Task: estimate the SevenNet-l3i5 (machine-learned potential) result for Ni [Fm-3m].
Answer: mean atomic volume 10.8 Å³ per atom
Experiment gives it a volume of 10.94 Å³/atom (293 K, diffraction).

Task: estimate the SevenNet-l3i5 (machine-learned potential) result for Ta₂MoWSi₂C₆ [Cm].
Answer: mean atomic volume 12.9 Å³ per atom

Task: estimate the r2SCAN result for CaYCo₂Ga [Imm2].
Answer: mean atomic volume 18.3 Å³ per atom

Q: What does SevenNet-0 (machine-learned potential) give for RbKNaAuF6 [F-43m]?
A: The mean atomic volume is 17.2 Å³ per atom.

Task: estimate the PET-OMat-S+D3(BJ) (machine-learned potential) result for Ga₃In₄As₄Sb₃ [R3m] (at 6 gigapascals).
Answer: mean atomic volume 26.1 Å³ per atom

Q: What does HSE06 give for TaRu₂Al₅ [I4/mmm]?
A: The mean atomic volume is 14.8 Å³ per atom.

Task: estimate the rev-vdW-DF2 result for Pt₄S₅Te₃ [Pm].
Answer: mean atomic volume 20.6 Å³ per atom

Q: What does r2SCAN give for RuCo₂NiAl₂ [P3m1] (at 5 gigapascals)?
A: The mean atomic volume is 11.6 Å³ per atom.

Task: estimate the EAM (force field) result for TiW₂Al₅ [P4/mmm].
Answer: mean atomic volume 17.0 Å³ per atom

Task: estimate the LDA result for RbKMgSnTe₄ [P4₂22].
Answer: mean atomic volume 31.6 Å³ per atom

Task: estimate the SevenNet-l3i5+D3(BJ) (machine-learned potential) result for SrNb₂O₆ [P-31m].
Answer: mean atomic volume 14.6 Å³ per atom
In experiments on SrNb2O6 (P21/c), the volume is 13.18 Å³/atom (diffraction).

Q: What does rev-vdW-DF2 give for Hf2PtSe3Te3 [Cm] (-0.8% uniaxial strain along [100])?
A: The mean atomic volume is 26.2 Å³ per atom.

Q: What does HSE06+D3(BJ) give for C6H4S4 [P-1] (at 4 GPa)?
A: The mean atomic volume is 11.6 Å³ per atom.
When C6H4S4 (P-1) at ambient pressure is measured, the volume is 14.46 Å³/atom (100 K, diffraction).

Q: What does PBEsol give for VFe₂Ni₃ [P4/mmm] (+1.6% biaxial strain parallel to (001))?
A: The mean atomic volume is 11.1 Å³ per atom.

Q: What does PBEsol give for Zr₂MoGe₂ [P4/mbm]?
A: The mean atomic volume is 17.4 Å³ per atom.

Q: What does PBEsol give for La4PdPt3Si4 [C2] (-1% biaxial strain in the (001) plane)?
A: The mean atomic volume is 21.4 Å³ per atom.

Q: What does PET-OMAD-S (machine-learned potential) give for HfSn2NbS8 [C2/m]?
A: The mean atomic volume is 22.6 Å³ per atom.

Task: estimate the r2SCAN result for CaPt₂Au₄ [I4/mmm] (uniaxial strain ε = +1.2% along [110]).
Answer: mean atomic volume 18.6 Å³ per atom

Q: What does SevenNet-0 (machine-learned potential) give for Li7Cu [Fm-3m]?
A: The mean atomic volume is 17.2 Å³ per atom.

Q: What does PBEsol give for NaMg2InSe4 [C2]?
A: The mean atomic volume is 28.0 Å³ per atom.

Q: What does r2SCAN give for SrPtIn₆ [P4/mmm]?
A: The mean atomic volume is 25.9 Å³ per atom.

Task: estimate the vdW-DF3-opt1 result for Hf₂PtS₄Te₂ [P3m1].
Answer: mean atomic volume 23.1 Å³ per atom

Q: What does SCAN give for γ-MoC [P-6m2]?
A: The mean atomic volume is 10.3 Å³ per atom.

Q: What does rev-vdW-DF2 give for 2H-WTe₂?
A: The mean atomic volume is 25.5 Å³ per atom.